Computed values

| compound | symmetry | system | measured | functional | remark | result |
|---|---|---|---|---|---|---|
| η-Fe₅Si₃ | - | point defect Pd_Fe (15-fold site), 1 in every 20 substituted | - | r2SCAN+rVV10 | - | ΔE_sub -0.6 eV |
| BrIPb | Pnma, #62 | (0 0 1)-oriented surface, 10.6 Å thick film | - | HSEsol | - | theoretical band gap Eg 3.0 eV |
| γ′-Co₄N | - | point defect Ir_Co (12-fold site), 1 in every 32 substituted | - | OFR2 | - | electronic density of states near the Fermi level (within about 0.4 eV) 1.048 states/eV per atom; spin polarization near EF -72.29 %; total magnetic moment per cell 50.42 Bohr magnetons; maximum site-projected spin moment 2.021 Bohr magnetons |
| HfS₂Se₁₀Zr₅ | P1, #1 | - | - | rev-vdW-DF2 | - | V/N 25 Å3/atom |
| S₆Se₂Sn₃Ti | P3̄m1, #164 | point defect Vac_S× (site 1 of 3), periodic cell with 36 atoms | - | HSE06+D3(BJ) | doubtful: the cells may differ in a second way, such as a distortion that only some of them made, so their differences needn't come from the stated change | theoretical maximum bandgap in the neighbourhood of the Fermi energy 1.157 eV; theoretical energy gap between occupied and unoccupied states 1.157 eV |
| Cu₂LiP₂Y | - | film with its surfaces parallel to the (101̄0) planes, around 14 angstroms thick, outermost copper swapped out for gold | - | rMS-RPBEl | - | E_vac − EF 4.2 eV |
| Hf₃S₇TeZr | Pm, #6 | point defect Sᵢ×, periodic cell with 24 atoms | - | rVV10 | - | electronic density of states near the Fermi level (within about 0.4 eV) 0.170 states/eV per atom |
| MnFeBr4 | R-3m | - | - | DFT-r2SCAN | doubtful: the run may have ended in a false, metastable or unconverged electronic or spin state | electronic density of states near the Fermi level (within about 0.4 eV) 0.375 states/eV per atom |
| Br₂Yb | Pbcn, #60 | - | Br2Yb (Pnnm): volume = 33.46 Å³/atom (diffraction) | DFT-PBEsol | - | V/N 31 Å3/atom |
| ScMnGe | I4/mmm | (001) surface, 13.4 Å film | - | DFT-HSE06 | doubtful: it includes the strain energy of another functional's geometry | surface energy 1.2 J/m^2 |
| Cd₃In | P4/mmm, #123 | point defect Zn_In, 25% Zn-doped, under +0.8% (001) epitaxial strain | - | DFT-PBEsol | doubtful | electronic density of states near the Fermi level (within about 0.4 eV) 0.321 states/eV per atom |
| S₄Sc₃ | Cmmm, #65 | point defect P_S (4-fold site), P doping level: 6.25% | - | DFT-PBEsol | - | electronic density of states near the Fermi level (within about 0.4 eV) 0.226 states/eV per atom |